{"formula": "NaLaCl4", "sg": "C2/c", "xc": "r2SCAN+rVV10", "mean atomic volume [Å3/atom]": 25.9}
{"formula": "C15H15NO4", "sg": "P-1", "xc": "r2SCAN+rVV10", "mean atomic volume [Å3/atom]": 9.0}
{"formula": "VRu2Zn", "sg": "Fm-3m", "xc": "r2SCAN", "mean atomic volume [Å3/atom]": 13.2}
{"formula": "Au2AlSn", "sg": "P21/m", "xc": "r2SCAN", "mean atomic volume [Å3/atom]": 19.4}
{"formula": "Tl2FePuO8", "sg": "P-1", "xc": "r2SCAN", "mean atomic volume [Å3/atom]": 13.5}
{"formula": "KBiP4O12", "sg": "P21/c", "xc": "r2SCAN", "mean atomic volume [Å3/atom]": 13.7, "measured": "volume 13.50 Å³/atom (diffraction)"}
{"formula": "C9H4Cl6O4", "sg": "P21", "xc": "r2SCAN+rVV10", "mean atomic volume [Å3/atom]": 14.5, "measured": "volume 15.02 Å³/atom (173 K, diffraction)"}
{"formula": "CaRhAg", "sg": "Imma", "xc": "r2SCAN", "mean atomic volume [Å3/atom]": 19.3}
{"formula": "LaYMg3", "sg": "Imma", "xc": "r2SCAN", "mean atomic volume [Å3/atom]": 28.1}
{"formula": "Cs2Tl2IrO4", "sg": "C2/m", "xc": "r2SCAN+rVV10", "mean atomic volume [Å3/atom]": 22.4}
{"formula": "GeIrS3", "sg": "P21/m", "xc": "r2SCAN+rVV10", "mean atomic volume [Å3/atom]": 18.7}
{"formula": "NiRh4Ga3", "sg": "R-3m", "xc": "r2SCAN", "mean atomic volume [Å3/atom]": 13.2}
{"formula": "Bi2Sb2S3", "sg": "R-3m", "xc": "r2SCAN+rVV10", "mean atomic volume [Å3/atom]": 27.7}
{"formula": "Dy2CF2", "sg": "P-3m1", "xc": "r2SCAN", "mean atomic volume [Å3/atom]": 14.6}
{"formula": "LaWO4Br", "sg": "C2/m", "xc": "r2SCAN", "mean atomic volume [Å3/atom]": 20.2}
{"formula": "KAgUSe3", "sg": "Cmcm", "xc": "r2SCAN+rVV10", "mean atomic volume [Å3/atom]": 27.2}
{"formula": "C7H7N3OS", "sg": "P-1", "xc": "r2SCAN+rVV10", "mean atomic volume [Å3/atom]": 10.1, "measured": "volume 10.38 Å³/atom (100 K, diffraction)"}
{"formula": "CsLiMnSe2", "sg": "I-4m2", "xc": "r2SCAN+rVV10", "mean atomic volume [Å3/atom]": 26.3}
{"formula": "La15Rh5Cd2", "sg": "R3m", "xc": "r2SCAN", "mean atomic volume [Å3/atom]": 30.0}
{"formula": "C9H6O4Zn", "sg": "P21/c", "xc": "r2SCAN+rVV10", "mean atomic volume [Å3/atom]": 9.8}
{"formula": "Cs2CuPuI6", "sg": "C2/m", "xc": "r2SCAN+U", "mean atomic volume [Å3/atom]": 44.8}
{"formula": "Ta3PtN", "sg": "Cmcm", "xc": "r2SCAN", "mean atomic volume [Å3/atom]": 14.7}
{"formula": "Mn2Pt9Au", "sg": "P4/mmm", "xc": "r2SCAN", "mean atomic volume [Å3/atom]": 15.2}
{"formula": "Rb3Y3NbS8", "sg": "R-3m", "xc": "r2SCAN+rVV10", "mean atomic volume [Å3/atom]": 27.6}
{"formula": "Rb3Mn2Cl2F5", "sg": "I4/mmm", "xc": "r2SCAN+U", "mean atomic volume [Å3/atom]": 19.3}
{"formula": "BaTe", "sg": "P63/mmc", "xc": "r2SCAN+rVV10", "mean atomic volume [Å3/atom]": 43.6, "measured": "BaTe (Fm-3m): volume 42.62 Å³/atom (diffraction)"}
{"formula": "C12H19NO4", "sg": "P21", "xc": "r2SCAN+rVV10", "mean atomic volume [Å3/atom]": 8.2}
{"formula": "BaAu10Al2", "sg": "Fmmm", "xc": "r2SCAN", "mean atomic volume [Å3/atom]": 19.4}
{"formula": "Cs2HgZrSe4", "sg": "Fddd", "xc": "r2SCAN+rVV10", "mean atomic volume [Å3/atom]": 36.3}
{"formula": "Cs2PaOCl5", "sg": "I4mm", "xc": "r2SCAN+rVV10", "mean atomic volume [Å3/atom]": 31.3}
{"formula": "K3YIn2O6", "sg": "C2/m", "xc": "r2SCAN", "mean atomic volume [Å3/atom]": 15.0}
{"formula": "CuHgNiF6", "sg": "P42nm", "xc": "r2SCAN+U", "mean atomic volume [Å3/atom]": 12.8}